Simulation summary

As measured, unstrained NZr (Fm-3m) has a volume of 11.99 Å³/atom (diffraction). PET-OMAD-S (machine-learned potential) gives NZr [P6$_{3}$/mmc] (ε$_{biax}$ = -1.5% in the (0001) plane) a volume of 11 Å³ per atom. LDA gives F$_{4}$LaRb [R-3m] (+1.6% biaxial (0001) strain at constant perpendicular cell length) a calculated band gap of 6.5 eV. As measured, Ba2BiTaO6 (R-3) has a band gap of 3.2 eV (film, 40 nm, optical absorption). HSE06+D3(BJ)-ATM gives cubic Ba2BiTaO6 [Fm-3m] a calculated band gap of 3.7 eV. GGA-PBEsol gives perovskite KMgF3 [Pm-3m] (+3% biaxial strain in the (001) plane) an energy relative to the unstrained cell of 9.501 meV/atom and a mean in-plane stress, positive in tension of 3.984 GPa. PBE0 gives ordered Cd$_{0.25}$Zn$_{0.75}$Te [P3m1] a calculated band gap of 2.3 eV. GGA-PBEsol gives BInSb$_{2}$ [P3m1] (ε$_{biax}$ = +0.8% in the (11-20) plane) a volume of 25 Å³ per atom. Experiment gives MnZn (Pm-3m) a volume of 14.47 Å³/atom (diffraction). GGA-PBE predicts that B2 MnZn [Pm-3m] (remark: not the ground state) has a volume of 13 Å³ per atom. GGA-PBEsol gives ordered In$_{0.4}$Al$_{0.6}$P$_{0.6}$As$_{0.4}$ [R3m] (ε$_{biax}$ = +2.4% in the (0001) plane) a calculated band gap of 1.2 eV. In experiments on Si2Sr (P4332), the Debye temperature is 380 K (polycrystal, from elastic constants, quoted from Hashimoto et al.). PET-OMat-S (machine-learned potential) gives Si$_{2}$Sr [P4$_{3}$32] a longitudinal speed of sound in a polycrystal of 5.395 km/s, a transverse speed of sound in a polycrystal of 2.977 km/s and an elastic Debye temperature of 344.6 K. PET-OMat-S (machine-learned potential) gives C$_{4}$MoSi$_{3}$ [P3m1] a volume of 11 Å³ per atom. GGA-PBEsol gives BiNbO$_{6}$Pb$_{2}$ [P4/mmm] a volume of 15 Å³ per atom. rSCAN predicts that NbW3Mo2 [Amm2] (+1.5% uniaxial strain along [010]) has a calculated band gap of 0.0 eV.